crystal; symmetry; system; theory; remark; result; expt.
NiRuSr; Imma; -; LDA; doubtful: it includes the strain energy of another functional's geometry; heat of formation 0.16 eV atom⁻¹; -
Al3GaSb3As; Pmm2; (100) plane strained biaxially by -0.75%; PBEsol; -; mean atomic volume 27.1 A^3/atom; -
CaMgTi4O8; Amm2; -; HSE06; -; heat of formation -2.98 eV atom⁻¹; -
TiWSe3Te; P3m1; -; r2SCAN+rVV10; -; heat of formation -0.72 eV atom⁻¹; -
MnCo2Pd; P4mm; -; AM05+SOC; -; theoretical band-gap energy 0.00 eV; -
dibarium germanate; Fddd; -; PBEsol; -; mean atomic volume 18.1 A^3/atom; -
Sc3As2S; Immm; at 15 GPa; PET-MAD-S 1.6 (machine-learned potential); -; mean atomic volume 17.1 A^3/atom; -
MoNbZr; I4mm; -; PBEsol; -; frequency of the lowest Γ-point optical mode (negative values denote imaginary frequencies) 136.4 cm⁻¹; -
Sb2AlNAs2; P3m1; -; HSE06; -; theoretical band-gap energy 0.00 eV; -
ordered Cd0.6Zn0.4Te; R3m; -; r2SCAN+rVV10; -; mean atomic volume 31.9 A^3/atom; -
Ga2Au2Te3Se; C2; -; vdW-DF3-opt2; -; heat of formation -0.17 eV atom⁻¹; -
SnScSbTe4; R3m; -; rVV10; -; theoretical band-gap energy 0.40 eV; -
LiY4Zn2Al; R-3m; -; r²SCAN; -; electronic DOS in a window of about ±0.2 eV centered on the Fermi energy 0.936 states/eV per atom; -
Mg4SiGeO8; F-43m; -; MS1; -; mean atomic volume 9.8 A^3/atom; -
Zn5Be3S5Se3; P3m1; -; HSE06; -; theoretical band-gap energy 2.83 eV; -
AlNi4CuP; P4/mmm; -; SevenNet-0 (machine-learned potential); -; heat of formation -0.47 eV atom⁻¹; -
AlNi2Er2; Immm; -; HISS; -; mean atomic volume 18.2 A^3/atom; -
BiMgK; P4/nmm; under 8 GPa; PBEsol; -; theoretical band-gap energy 1.14 eV; BiMgK (P4/nmm) at ambient pressure: band gap 0.02 eV (single crystal, 5.2 K, scanning tunnelling spectroscopy)
RhBa4AsBrCl; P2/m; under uniaxial strain of -1% in the [010] direction; LDA; -; theoretical lowest direct bandgap 0.892 eV; -
H2Hg2O3; P-3m1; on the lattice of H2Cd2O3; PBEsol+D3(BJ); -; electronic DOS in a window of about ±0.2 eV centered on the Fermi energy 0.247 states/eV per atom; -
AgIrCaBaN; Imma; (001) plane strained biaxially by +1%; PBEsol; -; "electronic DOS in a window of about ±0.2 eV centered on the Fermi energy 0.405 states/eV per atom; energy relative to the unstrained structure 2.726 meV atom⁻¹; average in-plane normal stress (+ tensile, − compressive) 1.994 GPa"; -
Mo2W2Te5SSe2; Pm; -; r2SCAN+rVV10; -; "ρ 8.159 g cm⁻³; mean nearest-neighbour distance 2.581 Å; cell parameter a 5.941 Å; lattice parameter b 3.435 Å; unit-cell parameter c 13.98 Å; cell angle beta (conventional cell) 98.09 degrees"; -
Ba3CaH4N4; I4mm; -; r²SCAN; -; mean atomic volume 16.1 A^3/atom; -
yttrium hypocarbide electride; -; -; r²SCAN; -; mean atomic volume 23.2 A^3/atom; volume 22.71 Å³/atom (diffraction)